When Au₂Bi (Fd3̄m) (4 GPa) is calculated with PET-OMAD-S (machine-learned potential), the incompressibility is 142 GPa. We ran DFT-PBEsol on AlBGaP₃ (P3m1) and found that its shear sound speed (polycrystalline) is 4.331 km/s and its θD from elastic constants is 553.3 K. We ran DFT-PBEsol on Li2ZrN2 (P-3m1) (+1% uniaxial strain along [11-20]) and found that its cell volume per atom is 10 A^3/atom. We ran DFT-PBEsol on Cs₂F₆InNa (Fm3̄m) and found that its cell volume per atom is 17 A^3/atom. In the lab, it shows a volume of 17.65 Å³/atom (diffraction).